Q: What does TASK give for SiB6CP6 (space group R3m)?
A: The computed excess of the least direct gap over the band gap in TASK is 1.77 eV.

Q: What does r2SCAN with the RPA's correction give for a neutral N monovacancy (V_N) in Zr3MgCN3 (space group Pm-3m)?
A: The energy of a vacancy of the most electronegative element with the RPA's correction is 3.54 eV.

Task: estimate the PBEsol result for the (130) surface of AcY2S4 (space group Cmcm).
Answer: work function 2.61 eV

Q: What does r2SCAN give for the (001) surface of Cu5LiNa4O6F2 (space group P2_1/m)?
A: The adsorption energy of O by r2SCAN is 3.70 eV and the adsorption energy of O less that of OOH by r2SCAN is -0.44 eV.

Task: estimate the HSE06 result for TmCuO2 (space group R-3m) (remark: 4f levels left out).
Answer: computed band gap 3.96 eV

Q: What does r2SCAN+rVV10, calibrated give for SnNbS2 (space group P21/c) (element: Sn)?
A: The isomer shift of ¹¹⁹Sn is 2.68 mm/s.

Task: estimate the r2SCAN result for TiZr2HfSi6Se2 (space group Amm2).
Answer: formation energy -0.88 eV per atom

Task: estimate the r2SCAN+U result for V17SiO45 (space group Cm).
Answer: formation energy -2.25 eV per atom

Q: What does r2SCAN give for NbScSi (space group I4/mmm)?
A: The largest atomic moment is 0.19 μB, the magnetisation is 0.00 T, the size of the spin polarisation at Fermi level is 0.00 % and the lead of parallel spins over the best other order is -4.5 meV per magnetic atom.

Task: estimate the r2SCAN result for antifluorite Be2C.
Answer: computed least direct gap 4.65 eV

In the lab, MnPd2Sb (Fm-3m) shows an ordered moment of 4.4 μB (for Mn, magnetic and neutron diffraction study) and a saturation moment per atom of 1.1 μB (L2_1 Heusler).
Task: estimate the r2SCAN result for Heusler MnPd2Sb.
Answer: largest atomic moment 4.27 μB, magnetisation 0.78 T, size of the spin polarisation at Fermi level 9 % and lead of parallel spins over the best other order 24 meV per magnetic atom

Q: What does PBEsol give for PtGe3O8 (space group P-42_1m)?
A: The computed band gap is 1.44 eV.

Q: What does r2SCAN+rVV10 give for Sn9Ni27CsTe18 (space group P-6m2)?
A: The volume is 24.0 Å³ per atom.

Task: estimate the r2SCAN result for CsNiV3O9 (space group P-6c2).
Answer: computed band gap 2.17 eV

Q: What does r2SCAN+U+rVV10 give for CuReO4 (space group P21/c)?
A: The net magnetic moment is 0.00 μB per atom.

Q: What does r2SCAN give for the (10-11) surface of BaPbSi3O9 (space group P-6c2) (remark: perhaps lowered by a distortion)?
A: The surface energy is 1.23 J/m².

Q: What does r2SCAN give for Sc6BaSe9 (space group P-31m)?
A: The surface energy of the lowest termination of the easiest face is 0.34 J/m² and the work function of the lowest termination of the easiest face is 5.09 eV.

Q: What does r2SCAN give for the (40-1) surface of Rh3CaAs2 (space group C2/m)?
A: The surface energy is 1.43 J/m².

Task: estimate the r2SCAN result for the (001) surface of Ni3La4O10 (space group Cmce).
Answer: surface energy 1.29 J/m²

Q: What does r2SCAN give for the (001) surface of LaBa2CsGe4 (space group Pmmn)?
A: The surface energy is 0.06 J/m².

When LaVO3 (Pnma) is measured, the ordered moment is 1.3 μB (distorted perovskite, for V, neutron scattering).
Task: estimate the r2SCAN result for LaVO3 (space group Pnma).
Answer: largest atomic moment 1.41 μB, magnetisation 0.00 T and lead of parallel spins over the best other order -38 meV per magnetic atom

Q: What does r2SCAN give for Ta20C19 (space group C2/m)?
A: The density is 14.45 g/cm³, the energy above competing phases is 8 meV/atom, the cohesive energy is 8.48 eV/atom and the states at Fermi level is 0.28 per eV per atom.

Q: What does r2SCAN give for the (211) surface of W4TiHf (space group F-43m)?
A: The surface energy is 3.30 J/m².

Task: estimate the r2SCAN result for Lu15RuW8O48 (space group P2).
Answer: shear modulus 82 GPa and Young's modulus 212 GPa

Q: What does r2SCAN+rVV10 give for Sc7MoBr12 (space group R-3) (remark: the magnetic order is undecided)?
A: The net magnetic moment is 0.00 μB per atom.

Q: What does r2SCAN give for Pt4LaBa (space group F-43m)?
A: The shear modulus is 45 GPa and the Young's modulus is 122 GPa.

Task: estimate the HSE06 result for Al3PSe3 (space group Cmc21).
Answer: computed band gap 2.60 eV

Task: estimate the r2SCAN result for W3Al2Li2TeO16 (space group P2).
Answer: electronic permittivity by r2SCAN 4.33

Task: estimate the r2SCAN+rVV10 result for the (10-12) surface of KTaTe2 (space group P63/mmc).
Answer: surface energy 0.43 J/m²

Q: What does HSE06 give for Al2O2CN2 (space group Cmc2_1)?
A: The computed least direct gap is 5.12 eV.

Q: What does r2SCAN give for the (11-23) surface of Sc2CuAl3 (space group R-3m)?
A: The surface energy is 1.52 J/m².

Task: estimate the r2SCAN result for ScZn2AgO4 (space group P-3m1).
Answer: density 5.64 g/cm³, energy above competing phases 3 meV/atom and cohesive energy 4.71 eV/atom